At the SevenNet-0 (machine-learned potential) level, Ti3Co2PdGe3 (No. 38) shows a GH of 39.30 GPa, a Hill Young's modulus EH of 108.3 GPa, an ω_max(Γ) of the simulation cell of 254.3 1/cm, an energy of mixing ΔE_mix (reference states: TiPdGe and TiCoGe, both in space group P31m) of -0.857 meV per atom, a Voigt-Reuss-Hill Poisson ratio ν_VRH of 0.378 and a vL (polycrystal) of 5.167 km s⁻¹.
According to PBE, YScN2 (No. 129) has a GH of 129.7 GPa, a Hill Young's modulus EH of 310.2 GPa, a C11 of 345.9 GPa, a C12 of 75.64 GPa, a C13 of 87.46 GPa and a C33 of 334.9 GPa.
According to PET-OMAD-S (machine-learned potential), chalcopyrite AISe has a GH of 13.65 GPa, a Hill Young's modulus EH of 37.59 GPa, a C11 of 62.36 GPa, a C12 of 46.51 GPa, a C13 of 45.50 GPa and a C33 of 60.33 GPa.
According to PET-OMat-S (machine-learned potential), ordered CdSe0.25S0.5Te0.25 (No. 6) has a GH of 16.10 GPa, a Hill Young's modulus EH of 43.16 GPa, an ω_max(Γ) of the simulation cell of 255.3 1/cm, an energy of mixing ΔE_mix (reference states: Cd4S3Te and Cd4Se3Te, both in space group Pmm2) of 0.593 meV per atom, a Voigt-Reuss-Hill Poisson ratio ν_VRH of 0.341 and a vL (polycrystal) of 3.619 km s⁻¹.
At the PET-OMat-S (machine-learned potential) level, Ta2NbSi6 (No. 21) shows a GH of 129.1 GPa, a Hill Young's modulus EH of 311.9 GPa, an ω_max(Γ) of the simulation cell of 394.3 1/cm and an energy of mixing ΔE_mix (reference states: TaSi2 and NbSi2, both in space group P6222) of -2.841 meV per atom.
At the PET-OMat-S (machine-learned potential) level, Mo3Ru3Co (No. 160) shows a GH of 92.05 GPa, a Hill Young's modulus EH of 245.5 GPa, a C11 of 391.2 GPa, a C12 of 202.0 GPa, a C13 of 151.6 GPa and a C33 of 423.6 GPa.
According to Stillinger-Weber (force field), ordered Hg0.4Zn0.6S0.8Se0.2 (No. 160) has a GH of 29.62 GPa, a Hill Young's modulus EH of 79.17 GPa, a C11 of 120.7 GPa, a C12 of 60.73 GPa, a C13 of 58.00 GPa and a C33 of 131.6 GPa.
According to PET-OMat-S (machine-learned potential), Sn3SiGe3C (No. 160) has a GH of 32.01 GPa, a Hill Young's modulus EH of 81.46 GPa, an ω_max(Γ) of the simulation cell of 550.8 1/cm, an energy of mixing ΔE_mix (reference states: Sn3SiGe4 and Sn3SiC4, both in space group P-43m) of 142.5 meV per atom, a Voigt-Reuss-Hill Poisson ratio ν_VRH of 0.273 and an estimated Vickers hardness (empirical correlation) of 4.833 GPa.
According to PET-OMAD-S (machine-learned potential), TiWC (No. 156) has a GH of 103.5 GPa, a Hill Young's modulus EH of 269.9 GPa, a C11 of 428.8 GPa, a C12 of 125.7 GPa, a C13 of 134.7 GPa and a C33 of 410.1 GPa.
According to PBE, Ca2Mg4AsN3 (No. 8) has a GH of 44.11 GPa, a Hill Young's modulus EH of 111.0 GPa, an ω_max(Γ) of the simulation cell of 487.4 1/cm, an energy of mixing ΔE_mix (reference states: CaMg2N2 and CaMg2As2, both in space group P-3m1) of 140.6 meV per atom, a Voigt-Reuss-Hill Poisson ratio ν_VRH of 0.259 and a vL (polycrystal) of 6.636 km s⁻¹.
According to GFN1-xTB (tight binding), zinc-blende InP (F-43m) has a GH of 24.67 GPa, a Hill Young's modulus EH of 66.04 GPa, a C11 of 90.26 GPa, a C12 of 56.96 GPa, a C44 of 32.12 GPa and a Voigt-Reuss-Hill Poisson ratio ν_VRH of 0.338. In experiments on it, the shear modulus is 34.3 GPa (isotropic average of measured elastic constants), the Young's modulus is 89 GPa, the C11 is 102.2 GPa (single crystal, 298 K), the C12 is 57.6 GPa (cubic ZnS structure), the C44 is 46 GPa (single crystal, 298 K) and the Poisson's ratio is 0.369 (zincblende, single crystal, 300 K, stress and transverse strain within {111} plane, from measured elastic constants, ultrasonic wave velocities).
According to PET-MAD-S 1.6 (machine-learned potential), ordered Ga0.5Al0.5Sb0.5As0.5 (No. 24) has a GH of 33.86 GPa, a Hill Young's modulus EH of 85.03 GPa, an ω_max(Γ) of the simulation cell of 350.6 1/cm and an energy of mixing ΔE_mix (reference states: GaAlAs2 and GaAlSb2, both in space group P-4m2) of 18.27 meV per atom.
At the PET-OMat-S (machine-learned potential) level, TaP (tantalum monophosphide) (No. 109) shows a GH of 116.7 GPa, a Hill Young's modulus EH of 294.6 GPa, a Voigt-Reuss-Hill Poisson ratio ν_VRH of 0.262, a vL (polycrystal) of 5.722 km s⁻¹, a transverse wave speed cT in a polycrystalline solid of 3.251 km s⁻¹ and a Debye temperature from elastic constants of 427.6 K.
According to PET-OMat-S (machine-learned potential), NiRu3Si8 (No. 221) has a GH of 50.79 GPa, a Hill Young's modulus EH of 137.8 GPa, an ω_max(Γ) of the simulation cell of 364.0 1/cm, an energy of mixing ΔE_mix (reference states: NiSi2 and RuSi2, both in space group Fm-3m) of -19.09 meV per atom, a Voigt-Reuss-Hill Poisson ratio ν_VRH of 0.356 and a vL (polycrystal) of 6.450 km s⁻¹.
At the PET-MAD-S 1.6 (machine-learned potential) level, bcc elemental magnesium shows a GH of 16.61 GPa, a Hill Young's modulus EH of 43.37 GPa, a C11 of 40.90 GPa, a C12 of 35.26 GPa, a C44 of 42.81 GPa and a Voigt-Reuss-Hill Poisson ratio ν_VRH of 0.305. As measured, Mg (hcp, P63/mmc) has a shear modulus of 17 GPa and a Poisson's ratio of 0.28 (298 K). As measured, Mg (hexagonal, P63/mmc) has a Young's modulus of 45 GPa.
According to SevenNet-l3i5 (machine-learned potential), HfNb2Zr3C3N3 (P31m) has a GH of 134.2 GPa, a Hill Young's modulus EH of 346.0 GPa, an ω_max(Γ) of the simulation cell of 800.2 1/cm and an energy of mixing ΔE_mix (reference states: HfZrCN and NbZrCN, both in space group P3m1) of -11.38 meV per atom.